Computed values

When orthorhombic TiNb (Cmmm) is calculated with r2SCAN, the volume per atom is 17.5 A^3/atom.
When orthorhombic Al₂GaN₃ (Imm2) (+0.75% uniaxial strain along [001]) is calculated with WC, the theoretical E_gap is 3.20 eV. When Al2GaN3 (alloy, P63mc) is measured, the band gap is 4.87 eV (film, optical transmittance and reflectance).